DFT results

At the GGA-PBE level, OsSi [Pm-3m] (remark: without LO-TO splitting) shows a maximum zone-center phonon frequency (no LO-TO splitting) of 236 1/cm.
According to GGA-PBEsol, rhombohedral intermetallic Y₂Ru₃Ni [R-3m] (+2% (11-20) biaxial strain) has an out-of-plane strain normal to (11-20) of -2.115 %.
According to PBE+D3(BJ), hexagonal TaMoN₂Br₂ [P-6m2] (in the TaMoN₂I₂ lattice) has a D(E) averaged from about 0.2 eV below to about 0.2 eV above EF of 0.988 states/eV per atom, a spin polarization ratio near the Fermi energy of 0.39 % and a maximum local spin moment of 0.139 μ_B.
At the PBE+D3(BJ) level, α-SnO [P4/nmm] (+0.5% biaxial strain in the (001) plane) shows a strain energy of 0.448 meV atom⁻¹ and a half-trace of the in-plane stress tensor (compression negative) of 0.820 GPa.
According to MACE-MPA-0 (machine-learned potential), LiHgSn [P63/mmc] (remark: without LO-TO splitting) has a maximum zone-center phonon frequency (no LO-TO splitting) of 226 1/cm.
According to PBE0, Ge3Si [P-6m2] (-2% uniaxial strain along [0001]) has a calculated smallest valence-to-conduction band gap at the same k-point of 1.225 eV.
At the r²SCAN+D3(BJ) level, NbSn2S5Se [P3m1] shows a mass per unit volume of 4.720 g/cm^3, a mean nearest-neighbor separation of 2.553 angstrom, a cell length a of 3.598 angstrom, a c-axis length of 17.88 angstrom and an average of the 6 shortest interatomic distances from the Nb site of 2.520 angstrom.
According to GGA-PBE, tetragonal SrTiO₃ (-3% (001) biaxial strain) has a wavenumber of the lowest-lying optical phonon at the Brillouin zone centre (negative if imaginary) of -202.1 1/cm.
According to r2SCAN meta-GGA, rhombohedral ordered In₀.₆Al₀.₄As [R3m] has a V/N of 26.2 Å3/atom.
According to GGA-PBEsol, tetragonal HfO₂ (-2.4% (001) biaxial strain) has a cell length a of 3.485 angstrom, a c-axis length of 5.204 angstrom, a mass per unit volume of 11.06 g/cm^3, a mean nearest-neighbor separation of 2.051 angstrom, a d_min(O–first shell) of 2.051 angstrom and a maximum first-shell bond length around oxygen of 2.602 angstrom. When unstrained HfO2 (phase not stated) is measured, the density is 10.1 g/cm³.
According to GGA-PBEsol, CuAlO2 [R-3m] (on the lattice of CuRhO2) has a mean nearest-neighbor separation of 1.917 angstrom and an average of the 6 shortest interatomic distances from the Al site of 2.005 angstrom.
At the GGA-PBE level, trigonal Cd₃ZnS₃Se [P3m1] shows a Voigt–Reuss–Hill shear modulus of 18.79 GPa, a Young's modulus E in the Hill approximation of 50.54 GPa, an elastic stiffness constant C11 of 79.60 GPa, an elastic stiffness constant C12 of 43.43 GPa and an elastic stiffness constant C13 of 36.83 GPa.
At the GGA-PBE level, BaFe9Sn4 [I4/mcm] shows a maximum local spin moment of 2.490 μ_B.
According to PET-OMat-S (machine-learned potential), cubic CsSnCl3 [Pm-3m] has a bulk modulus of 22 GPa.
According to GGA-PBEsol, tetragonal cadmium manganese telluride (CdMnTe₂) [P4/mmm] (remark: not the ground state) has a mass per unit volume of 7.013 g/cm^3, a mean nearest-neighbor separation of 2.919 angstrom, a cell length a of 4.128 angstrom, a c-axis length of 5.871 angstrom and an average of the 6 shortest interatomic distances from the Mn site of 2.924 angstrom.
At the r2SCAN meta-GGA level, tetragonal CdZn₃S₂Te₂ [P-4m2] (+1.6% (001) biaxial strain) shows a hole effective mass (harmonic mean over directions) of 0.290 mₑ.
At the WC level, tetragonal indium gallium phosphide (In₂GaP₃) [I-4m2] (-2% (110) biaxial strain) shows a me* of 0.08 mₑ.
At the PBE+rVV10L level, HfTe2 [P-3m1] (-2% biaxial strain in the (0001) plane) shows a V/N of 29.2 Å3/atom.
At the GGA-PBEsol level, Cs2HgSe2 [Pbam] shows a V/N of 39.9 Å3/atom. In experiments on Cs2HgSe2 (Pbam), the volume is 39.83 Å³/atom (100 K, diffraction).
At the GGA-PBE level, clinopyroxene MgGeO₃ [C2/c] (uniaxial [001] strain of +2.4%) shows a hole effective mass (harmonic mean over directions) of 2.088 mₑ.
At the rev-vdW-DF2 level, tetragonal ordered Ta₀.₅Nb₀.₅Ru [P4/mmm] (-0.8% (001) biaxial strain) shows a calculated band gap of 0.00 eV.
According to AM05, rhombohedral lithium osmium copper oxide (LiOs₂CuO₆) [R32] has a D(E) averaged from about 0.2 eV below to about 0.2 eV above EF of 0.616 states/eV per atom.
At the GGA-PBEsol level, hexagonal RuWCN [P-6m2] shows a D(E) averaged from about 0.2 eV below to about 0.2 eV above EF of 0.650 states/eV per atom.
According to GGA-PBEsol, V2HfSi [Fm-3m] (remark: doubtful) has a cell length a of 6.128 angstrom, a mass per unit volume of 8.905 g/cm^3, a mean nearest-neighbor separation of 2.653 angstrom, a d_min(V–first shell) of 2.653 angstrom and a maximum first-shell bond length around vanadium of 2.653 angstrom.
According to r2SCAN meta-GGA, triclinic Na₄Mg₂SeS₃ [P1] has a me* of 0.31 mₑ.
According to GGA-PBEsol, trigonal lanthanum fluoride (LaF₃) [P-3m1] (under 12 GPa) has a V/N of 15.1 Å3/atom. As measured, LaF3 (P-3c1) at ambient pressure has a volume of 13.69 Å³/atom (diffraction).
According to MACE-MPA-0 (machine-learned potential), cubic SrSnO3 [Pm-3m] has a bulk modulus of 140 GPa.
According to MACE-MPA-0 (machine-learned potential), rhombohedral yttrium indium gallium oxide (YInGa₂O₆) [R3] has a Voigt–Reuss–Hill shear modulus of 64.07 GPa, a Young's modulus E in the Hill approximation of 169.9 GPa, an elastic stiffness constant C11 of 274.2 GPa, an elastic stiffness constant C12 of 142.2 GPa, an elastic stiffness constant C13 of 106.4 GPa and an elastic stiffness constant C33 of 224.2 GPa.
At the r2SCAN meta-GGA level, a 2D sheet of ScTeCl shows a calculated band gap of 2.34 eV.
At the PET-MAD-S 1.6 (machine-learned potential) level, TaNbN2 [P3m1] (remark: without LO-TO splitting) shows a maximum zone-center phonon frequency (no LO-TO splitting) of 703 1/cm.
At the HSE06@PBE level, a sheet of CdHgBr4 shows a calculated band gap of 3.26 eV.
According to MACE-MPA-0 (machine-learned potential), Cd2SSe [P-4m2] (on the lattice of Hg2SSe) has a wavenumber of the lowest-lying optical phonon at the Brillouin zone centre (negative if imaginary) of 45.67 1/cm.